CsCl-type InRh / r²SCAN / average volume per atom 16.5 A^3/atom [lab value: volume = 16.32 Å³/atom (diffraction)]
Cu2Ge2MoTe5 (space group No. 2) / r²SCAN+rVV10 / average volume per atom 25.2 A^3/atom
CoCu2SbO5 (space group No. 14) / r²SCAN+U+rVV10 / average volume per atom 12.0 A^3/atom
molybdenum nickel phosphide (MoNi4P) (space group No. 11) / r²SCAN / average volume per atom 11.3 A^3/atom
copper tantalum oxide (Cu2TaO4) (space group No. 9) / r²SCAN+rVV10 / average volume per atom 11.8 A^3/atom
AlN2O6F (space group No. 15) / r²SCAN+rVV10 / average volume per atom 11.1 A^3/atom
CuGeTe2 (space group No. 122) / r²SCAN / average volume per atom 29.3 A^3/atom
hafnium zirconium oxide (HfZr2O6) (space group No. 61) / r²SCAN / average volume per atom 11.2 A^3/atom
InGeTe3 (space group No. 148) / r²SCAN+rVV10 / average volume per atom 31.8 A^3/atom
AgCu2Se2 (space group Pmma) / r²SCAN+rVV10 / average volume per atom 18.6 A^3/atom
lanthanum bismuth oxide (LaBiO2) (space group No. 11) / r²SCAN+rVV10 / average volume per atom 20.9 A^3/atom
GeWTe3 (space group No. 12) / r²SCAN+rVV10 / average volume per atom 28.4 A^3/atom
intermetallic FeCoAu2 (space group No. 129) / r²SCAN / average volume per atom 14.7 A^3/atom
potassium thallium bromide (KTlBr4) (space group No. 52) / HSE / average volume per atom 39.1 A^3/atom
Sc2GeTe (space group No. 166) / r²SCAN / average volume per atom 23.4 A^3/atom
rhenium silicide (Re3Si) (space group No. 167) / GGA-PBEsol / average volume per atom 14.6 A^3/atom